Computed values

formula  space group  case  observed  method  remark  result
CSiW2  P-6m2, #187  -  -  PET-MAD-S 1.6 (machine-learned potential)  -  arithmetic mean of the Voigt and Reuss shear moduli 146.9 GPa; aggregate Young's modulus Y (VRH) 374.7 GPa; single-crystal elastic constant C11 430.6 GPa; single-crystal elastic constant C12 154.8 GPa; single-crystal elastic constant C13 224.3 GPa; single-crystal elastic constant C33 444.3 GPa
Cs2TiCl6  Fm-3m  -  -  r²SCAN  -  arithmetic mean of the Voigt and Reuss shear moduli 6.46 GPa; aggregate Young's modulus Y (VRH) 16.48 GPa; single-crystal elastic constant C11 18.69 GPa; single-crystal elastic constant C12 9.01 GPa; single-crystal elastic constant C44 7.83 GPa
LuO3Y  P3m1, #156  -  -  MACE-MPA-0 (machine-learned potential)  -  arithmetic mean of the Voigt and Reuss shear moduli 49.00 GPa; aggregate Young's modulus Y (VRH) 133.0 GPa; single-crystal elastic constant C11 263.8 GPa; single-crystal elastic constant C12 148.3 GPa; single-crystal elastic constant C13 104.1 GPa; single-crystal elastic constant C33 191.9 GPa
PtRu4  P-3m1, #164  -  -  PET-OMat-S (machine-learned potential)  -  arithmetic mean of the Voigt and Reuss shear moduli 111.2 GPa; aggregate Young's modulus Y (VRH) 294.6 GPa; single-crystal elastic constant C11 496.3 GPa; single-crystal elastic constant C12 179.1 GPa; single-crystal elastic constant C13 166.6 GPa; single-crystal elastic constant C33 507.2 GPa
GeN8Si2Sn3  Pm, #6  -  -  MACE-MPA-0 (machine-learned potential)  -  arithmetic mean of the Voigt and Reuss shear moduli 48.54 GPa; aggregate Young's modulus Y (VRH) 129.5 GPa; Poisson's ratio (Voigt–Reuss–Hill average) 0.334; hardness (Vickers, empirical estimate) 7.330 GPa; longitudinal sound velocity vl (polycrystalline) 6.195 km/s; polycrystalline shear wave velocity 3.095 km/s
Ga8P5As3  Pm  -  -  GFN1-xTB (tight binding)  -  arithmetic mean of the Voigt and Reuss shear moduli 35.12 GPa; aggregate Young's modulus Y (VRH) 89.19 GPa
Heusler MnCo2Ga  Fm-3m  -  -  PET-OMat-S (machine-learned potential)  -  arithmetic mean of the Voigt and Reuss shear moduli 101.4 GPa; aggregate Young's modulus Y (VRH) 260.0 GPa; single-crystal elastic constant C11 278.6 GPa; single-crystal elastic constant C12 158.5 GPa; single-crystal elastic constant C44 144.1 GPa; Poisson's ratio (Voigt–Reuss–Hill average) 0.282
β-AlCo  -  cell parameters taken from CoFe  unstrained AlCo (B2, Pm-3m): Young's modulus = 294 GPa  PBE  -  arithmetic mean of the Voigt and Reuss shear moduli 118.2 GPa; aggregate Young's modulus Y (VRH) 293.0 GPa; single-crystal elastic constant C11 303.6 GPa; single-crystal elastic constant C12 129.9 GPa; single-crystal elastic constant C44 145.2 GPa; maximum site-projected spin moment 0.000 μ_B
MnMoNi2  P4/mmm, #123  -  -  SevenNet-0 (machine-learned potential)  not the ground state; doubtful: it relaxed to a cell whose proportions differ from the given one's by over 8%  arithmetic mean of the Voigt and Reuss shear moduli 37.34 GPa; aggregate Young's modulus Y (VRH) 103.0 GPa; single-crystal elastic constant C11 148.4 GPa; single-crystal elastic constant C12 124.8 GPa; single-crystal elastic constant C13 144.4 GPa; single-crystal elastic constant C33 212.1 GPa
cubic GeTe  Fm-3m  -  GeTe (R3m): shear modulus = 20 GPa (resonant ultrasound spectroscopy at room temperature); GeTe (rhombohedral, R3m): Young's modulus = 58.5 GPa (ceramic, 300 K, derived from ultrasonic sound velocities)  r²SCAN  -  arithmetic mean of the Voigt and Reuss shear moduli 45.88 GPa; aggregate Young's modulus Y (VRH) 106.9 GPa; single-crystal elastic constant C11 162.2 GPa; single-crystal elastic constant C12 -1.40 GPa; single-crystal elastic constant C44 30.52 GPa
diamond (C)  -  -  shear modulus = 534 GPa, Young's modulus = 1000 GPa (diamond), C11 = 1076 GPa (diamond, single crystal, 298 K, adiabatic), C12 = 125 GPa (diamond, single crystal, 298 K, adiabatic), C44 = 577.6 GPa (diamond, single crystal, 13C enriched (13C fraction 0.992), Brillouin scattering)  r²SCAN  -  arithmetic mean of the Voigt and Reuss shear moduli 548.6 GPa; aggregate Young's modulus Y (VRH) 1175 GPa; single-crystal elastic constant C11 1115 GPa; single-crystal elastic constant C12 126.0 GPa; single-crystal elastic constant C44 588.0 GPa
HgSe2Te2Zn3  Pmm2, #25  -  -  Stillinger-Weber (force field)  -  arithmetic mean of the Voigt and Reuss shear moduli 25.24 GPa; aggregate Young's modulus Y (VRH) 66.93 GPa; Poisson's ratio (Voigt–Reuss–Hill average) 0.326; longitudinal sound velocity vl (polycrystalline) 3.946 km/s; polycrystalline shear wave velocity 2.005 km/s; θD from the mean sound velocity 223.6 K